Simulation summary

Task: estimate the MACE-MPA-0+D3(BJ) (machine-learned potential) result for Cd2Zn3S3Se2 [R3m, No. 160] (+3% axial strain in the [0001] direction).
Answer: volume 23.4 Å³/atom

Q: What does DFT (PBEsol) give for zeta-CoZn13?
A: The volume is 13.7 Å³/atom.
In experiments on it, the volume is 14.32 Å³/atom (diffraction).